Q: What does SevenNet-l3i5+D3(BJ) (machine-learned potential) give for w-BN?
A: The V/N is 6 Å^3/atom.
As measured, BN (F-43m) has a volume of 5.91 Å³/atom (diffraction).